Calculated properties

Crystal & Space group & System & Functional & Remark & Result & measured \\
\hline
Fe$_{6}$PtPd & P4/mmm & Ru$_{Fe}$ (next to 8 Fe and 4 Pt), Ru doping level: 16.7% & GGA-PBE & - & density of states within about 0.4 eV of the Fermi level 1.247 states/eV per atom; spin polarisation near the Fermi level -16.75 %; net spin moment of the cell 13.09 μB; largest spin moment on one atom 2.763 μB & - \\
Pd$_{5}$CdAs & P4/mmm & neutral Cd$_{As}$, supercell size: 28 atoms & GGA-PBEsol & - & density of states within about 0.4 eV of the Fermi level 0.503 states/eV per atom & - \\
Ni3PtSi4 & Pm & Co substituting for Ni (site 2 of 3), 1 in 12 & SevenNet-l3i5 (machine-learned potential) & - & substitution energy -0.13 eV & - \\
VW$_{2}$Si$_{6}$ & C2/m & - & GGA-PBEsol & - & elastic Debye temperature 637.6 K & - \\
YTeCl & P6$_{3}$mc & (11$\bar{2}$0) surface plane, 4.2 Å thick & HSE06@PBE & - & calculated band gap 2.93 eV & - \\
LaCuO2 & - & (11-20) film, about 8 Å thick, with Y for the outermost La & HSEsol & - & calculated band gap 3.78 eV & - \\
alpha-Li$_{3}$BN$_{2}$ & - & Zn dopant on a B site, 1 in 4 & GGA-PBEsol & doubtful: the moment doesn't fit the electron count, so bands are partly filled on this k-mesh & net spin moment of the cell 0.875 μB; largest spin moment on one atom 0.219 μB & - \\
ordered Hf$_{0.5}$Ti$_{0.5}$Si & P2$_{1}$/m & (010) surface plane, 7.4 Å thick & PET-OMAD-S (machine-learned potential) & - & surface energy 2.07 J/m² & - \\
rock salt ZrN & - & (001) surface plane, 13.8 Å thick & GGA-PBE & - & work function 2.36 eV & ZrN (Fm-3m): work function = 3.9 eV \\
ordered ZnS$_{0.25}$Se$_{0.5}$Te$_{0.25}$ & P3m1 & (11$\bar{2}$0) surface plane, 6.0 Å thick & HSE06@PBE & - & ionization potential 6.24 eV & - \\
Ga$_{2}$AlN$_{3}$ & Imm2 & (010) surface plane, 9.5 Å thick & HSE06@PBE & - & calculated smallest direct gap 3.306 eV & Ga2AlN3 (alloy, P63mc): band gap = 4.09 eV (film, photoluminescence peak) \\
ZrGeSi & F222 & - & r2SCAN+rVV10+SOC & - & density of states within about 0.4 eV of the Fermi level 0.322 states/eV per atom & - \\
Pt & - & - & GGA-PBE & - & lattice constant a 3.968 Å; density 20.75 g/cm³; mean distance to the nearest neighbour 2.806 Å; shortest distance between two atoms 2.806 Å & a = 3.92 Å (cubic), density = 21.41 g/cm³ (fcc, 293 K) \\
TaS$_{2}$ & R$\bar{3}$m & two-dimensional crystal, 1L & LDA (VWN) & - & density of states at the Fermi level 0.492 states/eV per atom & - \\
Y$_{2}$Sc$_{3}$N$_{5}$ & C2/m & neutral Y$_{Sc}$ (site 2 of 2), 30 atoms per supercell, pure elements as reference & MACE-MPA-0 (machine-learned potential) & - & defect formation energy 0.52 eV & - \\
Cd2HgS2Se & P3m1 & (11-20) surface, 8.5 Å film & GGA-PBE & - & electron affinity 4.57 eV & - \\
Nb$_{3}$N$_{5}$ & Cmcm & (001) surface plane, 10.3 Å thick & GGA-PBE & - & mean distance to the nearest neighbour 1.941 Å; distance between the film's outermost nuclei 9.121 Å; shortest distance between two atoms 1.836 Å & - \\
ordered PtGe$_{0.5}$Si$_{0.5}$ & P2$_{1}$/m & (010) surface plane, 5.5 Å thick & RPBE & doubtful: it includes the strain energy of another functional's geometry & surface energy 1.21 J/m² & - \\
SrTiO3 & P4mm & neutral Sr vacancy, 40-atom cell & PBEsol+U & doubtful: the moment doesn't fit the electron count, so bands are partly filled on this k-mesh & net spin moment of the cell 1.384 μB; largest spin moment on one atom 0.077 μB & - \\
ordered Sn$_{0.5}$Si$_{1.5}$GeC & P3m1 & - & GGA-PBE & - & lattice constant a 3.644 Å; lattice constant c 12.11 Å & - \\
CuAu-ordered Ga$_{0.5}$Al$_{0.5}$N & - & Ge$_{Ga}$, Ge doping level: 25% & GGA-PBEsol & - & lattice constant a 3.154 Å; lattice constant c 4.434 Å; mean distance from the doped site to its 4 nearest neighbours 1.929 Å; change in volume per atom 1.005 % & - \\
ordered ThSi$_{0.5}$Ge$_{0.5}$ & Pmc2$_{1}$ & neutral Ge$_{i}$, 32 atoms per supercell, pure elements as reference & r²SCAN & - & defect formation energy 1.97 eV & - \\
zinc blende ZnS & - & (110) surface plane, 3.8 Å thick & HSE06@PBE & - & calculated smallest direct gap 3.995 eV & bulk ZnS (zinc blende, F-43m): band gap = 3.68 eV (direct, bulk) \\
MoReS$_{4}$ & Cc & two-dimensional crystal, layer count 2 & DFT-LDA & - & density of states within about 0.2 eV of the Fermi level 0.597 states/eV per atom & - \\
NaMnO$_{2}$ & P2/c & - & RPBE & - & largest spin moment on one atom 3.473 μB & NaMnO2 (C2/m): ordered moment = 2.92 μB (for Mn) \\
PdPb$_{2}$ & I4/mcm & (101) surface plane, 4.5 Å thick & r²SCAN & - & density of states within about 0.2 eV of the Fermi level 0.467 states/eV per atom & - \\
diaspore-type HGaO$_{2}$ & - & (010) surface plane, 7.4 Å thick & HSE06@PBE & - & ionization potential 8.03 eV & - \\
Au$_{2}$In$_{2}$SnSb & Amm2 & - & r²SCAN & - & energy of formation -0.14 eV per atom & - \\
α-NaAlO$_{2}$ & - & (11$\bar{2}$0) surface plane, 8.6 Å thick & CHGNet 0.3.0 (machine-learned potential) & - & surface energy 0.95 J/m² & - \\
InAs & - & (110) surface plane, 10.9 Å thick & DFT-LDA & - & electron affinity 4.48 eV & electron affinity = 4.9 eV (single crystal, (110) face, photoelectric threshold minus gap) \\
TaNiAl$_{2}$ & I$\bar{4}$m2 & (100) surface plane, 3.7 Å thick & DFT-LDA & - & work function 4.20 eV & - \\
ordered Zr$_{0.25}$Ti$_{0.75}$Si$_{2}$ & Cm & Hf$_{Ti}$ (site 2 of 2), site fraction 1/6 & GGA-PBE & doubtful: it includes the strain energy of another functional's geometry & substitution energy 0.10 eV & - \\